First-principles data

We ran rev-vdW-DF2 on RuCrZrMo (P4mm) and found that its electronic density of states near the Fermi level (within about 0.2 eV) is 0.517 states/eV per atom and its avg. Fermi velocity v_F is 3.171 10⁵ m/s. When NbCaP (P4/nmm) is calculated with PET-MAD-S 1.6 (machine-learned potential), the E_f is -0.95 eV/atom. We ran PET-OMat-S (machine-learned potential) on herzenbergite (SnS) (uniaxial strain ∥ [001]: +2%) and found that its orientation-averaged phonon thermal conductivity at room temperature is 1.731 W/(m K) and its isotropic average of the lattice thermal conductivity tensor at room temperature in the absence of isotopic disorder is 1.763 W/(m K). Measurements on unstrained SnS (Pnma) find a thermal conductivity of 1.23 W/(m K) (polycrystal, 295 K, less the electrons' part, laser flash). We ran mBEEF on ordered TaIn₀.₅Al₀.₅ (I-4m2) and found that its electronic density of states near the Fermi level (within about 0.2 eV) is 0.584 states/eV per atom and its avg. Fermi velocity v_F is 4.310 10⁵ m/s. When 2H-Si (uniaxial strain ∥ [0001]: +0.5%) is calculated with HSE12 (remark: without LO-TO splitting), the maximum zone-center phonon frequency (no LO-TO splitting) is 530 1/cm. As measured, unstrained Si (4-layer polytype, P63/mmc) has a highest zone-centre phonon of 516 cm⁻¹ (powder, Raman at room temperature). We ran r²SCAN on GaAlN2 (P-4m2) and found that its lowest optical phonon frequency at Γ (imaginary shown as negative) is 160.1 1/cm, its orientation-averaged phonon thermal conductivity at room temperature is 113.6 W/(m K), its κ_lat ⊥ c at room temperature is 132.4 W/(m K), its lattice thermal conductivity parallel to c (300 K) is 76.14 W/(m K) and its isotropic average of the lattice thermal conductivity tensor at room temperature in the absence of isotopic disorder is 122.9 W/(m K). We ran MACE-MPA-0+D3(BJ) (machine-learned potential) on Ca3Mg3N4 (C2) and found that its highest Γ-point phonon frequency of the simulation cell is 509.1 1/cm. We ran r²SCAN on ZrBaS₃ (C2/m) and found that its mean Zr-site bond distance (CN = 6) is 2.565 Å. When Ti2SbS (R3m) is calculated with GGA-PBEsol, the direction-averaged ρλ is 12.58 10⁻¹⁶ Ω m², the bulk resistivity × MFP, basal plane is 11.97 10⁻¹⁶ Ω m², the c-axis resistivity scaling figure of merit (ρ_0λ) is 14.00 10⁻¹⁶ Ω m², the Poisson's ratio (Hill) is 0.260, the aggregate compressional wave velocity V_P is 6.025 km/s and the v_t (polycrystal) is 3.432 km/s. When SnTi₂Mg (P4/mmm) is calculated with optB86b-vdW (remark: without LO-TO splitting), the maximum zone-center phonon frequency (no LO-TO splitting) is 295 1/cm. When ordered Mg₀.₂₅Zn₀.₇₅Se₀.₇₅Te₀.₂₅ (Pmm2) (cell parameters taken from CdZn₃Se₃Te) is calculated with HSE06 (remark: without LO-TO splitting), the maximum zone-center phonon frequency (no LO-TO splitting) is 308 1/cm. When ordered Hg₀.₂₅Cd₀.₇₅S₀.₅Se₀.₅ (Pmm2) is calculated with GW (G0W0 from r2SCAN), the theoretical band-gap energy is 1.07 eV.